Calculated properties

Task: estimate the HSE result for perovskite MnVO3 (Pnma).
Answer: calculated energy gap 0.84 eV

Task: estimate the r²SCAN result for double perovskite Ba₂CaTeO₆.
Answer: calculated energy gap 4.20 eV

Task: estimate the GGA-PBEsol result for tetragonal N4 Nb1 Ti4 (I4/m).
Answer: calculated energy gap 0.00 eV

Q: What does TASK give for ottemannite tin sesquisulfide?
A: The calculated energy gap is 1.21 eV.
Experiment gives Sn2S3 (Pnma) a band gap of 1.1 eV (single crystal, XPS and inverse photoemission).

Q: What does r²SCAN+rVV10 give for monoclinic O5 Pb2 W1 (P2₁/c)?
A: The calculated energy gap is 3.09 eV.
In experiments on O5 Pb2 W1 (C2/m), the band gap is 3.9 eV (powder, UV/Vis reflectance absorption edge).

Task: estimate the HSE result for tetragonal Ag1 Cu1 Hg1 S4 Si1 (I4̄).
Answer: calculated energy gap 1.50 eV

Task: estimate the HSE result for monoclinic SiS₂ (silicon disulfide) (P2₁/c).
Answer: calculated energy gap 4.08 eV

Task: estimate the DD-RSH-CAM result for rhombohedral Ca₂NCl (calcium nitride chloride) (R3̄m).
Answer: calculated energy gap 4.48 eV

Q: What does r²SCAN give for Sc3Co3Al (Cmcm)?
A: The calculated energy gap is 0.00 eV.

Task: estimate the DD-RSH-CAM with spin-orbit coupling result for tetragonal Ba2 S3 (I4₁md).
Answer: calculated energy gap 3.28 eV

Task: estimate the r²SCAN result for orthorhombic Pd2 Sn1 Y1 (Pnma).
Answer: calculated energy gap 0.00 eV
When Pd2 Sn1 Y1 (phase not stated) is measured, the band gap is 0 eV (a metal, no gap).

Task: estimate the HSE result for monoclinic Cd5 Li2 O5 (C2/m).
Answer: calculated energy gap 0.00 eV

Q: What does r²SCAN+rVV10 give for cubic Ca3 Mg1 Se4 (Pm3̄m)?
A: The calculated energy gap is 1.85 eV.

Q: What does r²SCAN give for KYGeS4 (P21)?
A: The calculated energy gap is 2.87 eV.
In the lab, KYGeS4 (P21) shows a band gap of 3.15 eV.

Q: What does DD-r²SCANH with spin-orbit coupling give for orthorhombic InVO₄ (indium vanadate) (Cmcm)?
A: The calculated energy gap is 5.88 eV.

Task: estimate the QSGW result for α-stannous tungstate.
Answer: calculated energy gap 2.99 eV
In experiments on it, the band gap is 1.7 eV (α, orthorhombic).

Q: What does HSE give for LiCu2PS4 (I-42m)?
A: The calculated energy gap is 2.95 eV.

Task: estimate the HSE result for hexagonal Ba1 O4 Pb3 (P6̄2c).
Answer: calculated energy gap 2.95 eV

Q: What does DD-RSH-CAM give for orthorhombic Ca3 N3 V1 (Cmcm)?
A: The calculated energy gap is 2.32 eV.

Q: What does DD-r²SCANH with spin-orbit coupling give for Ag2Ga2Te3Se (C2)?
A: The calculated energy gap is 1.19 eV.

Q: What does HSE give for rhombohedral In2 O6 Zn3 (R3m)?
A: The calculated energy gap is 2.24 eV.
Experiment gives In2 O6 Zn3 (lamellar, wurtzite-type ZnO slabs interspersed with InO3 lamella, R-3m) a band gap of 2.6 eV.

Task: estimate the DD-r²SCANH with spin-orbit coupling result for cubic lanthanum aluminum oxide.
Answer: calculated energy gap 5.76 eV
In experiments on LaAlO3 (perovskite, R-3c), the band gap is 5.6 eV.

Q: What does r²SCAN+rVV10 give for monoclinic Na2 O4 Sn1 Zn1 (P2/m)?
A: The calculated energy gap is 2.26 eV.

Q: What does DD-RSH-CAM with spin-orbit coupling give for monoclinic Ag2 O4 Si1 Zn1 (Pc)?
A: The calculated energy gap is 3.64 eV.

Q: What does HSE give for monoclinic As1 Ge3 P2 (C2/m)?
A: The calculated energy gap is 1.40 eV.

Task: estimate the r²SCANh result for tetragonal spinel lithium zinc niobate.
Answer: calculated energy gap 4.36 eV

Q: What does r²SCAN give for hexagonal Er1 In1 Lu1 (P6₃/mmc) (remark: 4f levels left out)?
A: The calculated energy gap is 0.00 eV.

Task: estimate the HSE result for monoclinic Ca2 Fe1 N2 (C2/m).
Answer: calculated energy gap 1.42 eV

Task: estimate the r²SCAN result for PrThPd6 (P4/mmm) (remark: 4f levels left out).
Answer: calculated energy gap 0.00 eV

Q: What does r²SCAN give for trigonal Ba1 K2 O2 (P3̄m1)?
A: The calculated energy gap is 2.75 eV.

Q: What does HSE give for triclinic Cl3 In1 Zn1 (P1)?
A: The calculated energy gap is 4.12 eV.

Q: What does HSE give for monoclinic Ho1 Mo1 O6 Sr2 (P2₁/c) (remark: 4f levels left out)?
A: The calculated energy gap is 1.29 eV.